Simulation summary

- L12 MgAg₃: CHGNet 0.3.0 (machine-learned potential) bulk modulus K 57 GPa
- Y₂Sc₃GaN₆ (space group P3m1): SevenNet-l3i5 (machine-learned potential) bulk modulus K 181 GPa
- MnFe₄Pt₅ (space group P2/m): MACE-MPA-0 (machine-learned potential) (remark: not the ground state) bulk modulus K 190 GPa
- MnHfSi (space group P63/mmc): MACE-MPA-0 (machine-learned potential) bulk modulus K 129 GPa
- Cd₅Zn₂O₇ (space group C2/m): SevenNet-l3i5 (machine-learned potential) bulk modulus K 132 GPa
- IrNiGe₂ (space group Pmn2₁): PET-OMat-S (machine-learned potential) bulk modulus K 145 GPa
- FeGa₂S₄ (iron thiogallate) (space group P4̄2m): PET-OMat-S (machine-learned potential) (remark: not the ground state) bulk modulus K 48 GPa
- In3PAsSb (space group P3m1): DFT (LDA) bulk modulus K 57 GPa
- Na2TaNbO6 (space group P4/m): SevenNet-l3i5 (machine-learned potential) bulk modulus K 129 GPa
- TiNbSi₂ (space group P4/mmm): DFT-PBE bulk modulus K 133 GPa
- Nb2Mo2Ge3Si5 (space group Amm2): MACE-MPA-0 (machine-learned potential) bulk modulus K 186 GPa
- CdZnW2O8 (space group P2): PET-OMAD-S (machine-learned potential) bulk modulus K 132 GPa
- Ba₆GaN₅ (space group P6₃/mcm): MACE-MPA-0 (machine-learned potential) bulk modulus K 47 GPa
- GaAl2PAs2 (space group I-4m2): PET-OMAD-S (machine-learned potential) bulk modulus K 71 GPa
- GeSe (germanium selenide) (space group P6₃/mmc): DFT (LDA) bulk modulus K 65 GPa [experiment: GeSe (Pnma): bulk modulus 37.9 GPa]
- MgZnSiO₄ (space group I2₁2₁2₁): SevenNet-l3i5 (machine-learned potential) bulk modulus K 118 GPa
- L10 NiFe: MEAM (force field) bulk modulus K 180 GPa
- HfCu (space group Pm3̄m): DFT-PBEsol bulk modulus K 142 GPa
- WNb (space group Cmmm): DFT-PBEsol bulk modulus K 252 GPa
- AlB₂N₂P (space group P3m1): MACE-MPA-0 (machine-learned potential) bulk modulus K 195 GPa
- MnFePtNi (space group Pmm2): MACE-MPA-0 (machine-learned potential) bulk modulus K 173 GPa
- CdHgBr₂I₂ (space group P4̄m2): PBE+D3(BJ) bulk modulus K 14 GPa
- Zr₃N₄ (zirconium(IV) nitride) (space group Fd3̄m): PET-OMat-S (machine-learned potential) bulk modulus K 194 GPa [experiment: Zr3N4 (I-43d): bulk modulus 213 GPa (equation of state)]
- NaLiTa₂O₆ (space group R3): SevenNet-l3i5 (machine-learned potential) bulk modulus K 81 GPa
- Sn₂GeSi (space group P3m1): GFN1-xTB (tight binding) bulk modulus K 65 GPa
- alpha-tantalum: DFT-PBE bulk modulus K 195 GPa [experiment: bulk modulus 205.7 GPa (isothermal, piston-cylinder compression)]
- SiSn (space group R-3m): DFT-PBEsol bulk modulus K 53 GPa
- Sn₄Se₃S (space group Pm3̄m), constrained to the Pb₄Se₃S lattice: MACE-MPA-0 (machine-learned potential) bulk modulus K 33 GPa
- CoAuSn₈ (space group C222): MACE-MPA-0 (machine-learned potential) bulk modulus K 56 GPa
- Mg₄ZrSiO₈ (space group C2/m): rigid-ion Morse (force field) bulk modulus K 145 GPa
- BiRuFe₂O₆ (space group R3): MACE-MPA-0 (machine-learned potential) bulk modulus K 110 GPa
- ferrite (iron): DFT-r2SCAN bulk modulus K 179 GPa [experiment: bulk modulus 165 GPa]